SnPbSe2, atomically thin sheet
functional: LAK
remark: doubtful: it relaxed to a cell whose proportions differ from the given one's by over 8%
energy of formation: -0.47 eV/atom

MnNi4B2Ge (I4/mcm)
functional: PBE
energy of formation: -0.20 eV/atom

tetragonal SrTiO3 (I4/mcm)
functional: PET-OMat-S (machine-learned potential)
volume: 12.2 Å³/atom
experiment: volume = 11.84 Å³/atom (diffraction)

PtPdTe2Se2 (P3m1)
functional: PET-MAD-S 1.6 (machine-learned potential)
energy of formation: -0.39 eV/atom

tetragonal HfO2, at 4 GPa
functional: PBE
remark: doubtful
static permittivity: 78.2
experiment: HfO2 (phase not stated): static permittivity = 25 (gate dielectric)

YAlO3 (I4/mcm)
functional: r2SCAN
energy of formation: -3.60 eV/atom
experiment: YAlO3 (perovskite, Pnma): formation enthalpy = -1813.4 kJ/mol (298 K)

InAl2P3 (I-4m2)
functional: GFN1-xTB (tight binding)
volume: 23.1 Å³/atom

GeSSe (Cc)
functional: PBE
lattice constant a: 8.356 Å
lattice constant b: 8.415 Å
lattice constant c: 6.168 Å
density: 3.705 g/cm³
mean distance to the nearest neighbour: 2.306 Å
β of the conventional cell: 130.6 °
experiment: GeSSe (β): density = 3.6 g/cm³ (phase obtained by shock compression)